| Formula | Symmetry | lab value | Functional | Bulk elastic modulus [GPa] |
|---|---|---|---|---|
| ordered Cd₀.₅Zn₀.₅SiP₂ | I4̄ | - | r2SCAN meta-GGA | 88 |
| SrS₃ | P4̄2₁m | - | r2SCAN meta-GGA | 43 |
| Zr₃WN₆ | Cmc2₁ | - | r2SCAN meta-GGA | 188 |
| Ga₂Te₃ | Cc | - | r²SCAN+rVV10 | 31 |
| Ta5Ga2Si | I4/mcm | - | r2SCAN meta-GGA | 205 |
| Pt₇Ag₃ | Amm2 | - | r2SCAN meta-GGA | 208 |
| HoMgNi | P-62m | - | r2SCAN meta-GGA | 73 |
| RhTe | P63/mmc | - | r²SCAN+rVV10 | 141 |
| TaCd₈Zn₇Si₁₆P₃₂ | I4̄ | - | r2SCAN meta-GGA | 88 |
| K₂MgS₂ | Ibam | - | r2SCAN meta-GGA | 27 |
| BaFe2As2 | I4/mmm | bulk modulus = 65.7 GPa (tetragonal ThCr2Si2-type, 300 K, high-pressure synchrotron powder XRD) | r2SCAN meta-GGA | 60 |
| monoclinic SrNb₂O₆ | - | - | r2SCAN meta-GGA | 120 |
| Co7Ni | Fm-3m | - | r2SCAN meta-GGA | 212 |
| K₂Ca₂Si₂O₇ | P3̄1m | - | r2SCAN meta-GGA | 102 |
| MnCo₃Ge₂ | Pmma | - | r2SCAN meta-GGA | 170 |
| Ba₂Ag₁₂In₇ | P6̄ | - | r2SCAN meta-GGA | 64 |
| In3GaP4 | P-43m | - | r2SCAN meta-GGA | 72 |
| Hf₃NbCo₈ | R3m | - | r2SCAN meta-GGA | 190 |
| LaAuO2 | R-3m | - | r2SCAN meta-GGA | 106 |
| Mn₂GeO₄ | Pnma | bulk modulus = 123 GPa (olivine, powder, 300 K, high-pressure synchrotron x-ray diffraction) | r2SCAN meta-GGA | 122 |
| Zn₃BeS₄ | R3m | - | r²SCAN+rVV10 | 85 |
| SrCaSn | Pnma | - | r2SCAN meta-GGA | 32 |
| PdSe | P4₂/m | - | r²SCAN+rVV10 | 109 |
| Y₃Ni₇B₂ | P6₃/mmc | - | r2SCAN meta-GGA | 147 |